Compound	Space group	Theory	Volume [Å³ per atom]	measured
Ti3O(PO4)3	P21/m	r2SCAN	13.0	-
NaCuGe	I4/mmm	r2SCAN	19.3	-
Sr22Nb10O47	P1	r2SCANh	15.4	-
K2La2O(BO3)2	P21/c	r2SCAN	14.2	-
GaPSe2S2	P222	r2SCAN	29.4	-
ZrNbGa	I4/mmm	r2SCAN	18.9	-
KGaSb4	Pnma	r2SCAN+rVV10	32.4	-
Y2MgTe4	Fd-3m	r2SCAN+rVV10	34.7	-
ZrPtGa	P-62c	r2SCAN	17.6	-
Nb2Se	P4/nmm	vdW-DF3-opt2	18.8	Nb2Se (C2/m): volume = 18.51 Å³/atom (diffraction)
TiWB2	Pmc21	r2SCAN	10.2	-
Pt7Sb	Fm-3m	r2SCAN	15.9	-
Ti4GaC2	P63/mmc	r2SCAN+rVV10	13.3	-
ordered InAs0.25P0.75	I-42m	r2SCAN	26.4	-
VCo4Ga3	I4/mmm	r2SCAN	11.7	-
Y2Ge	P-62m	PBEsol	24.7	-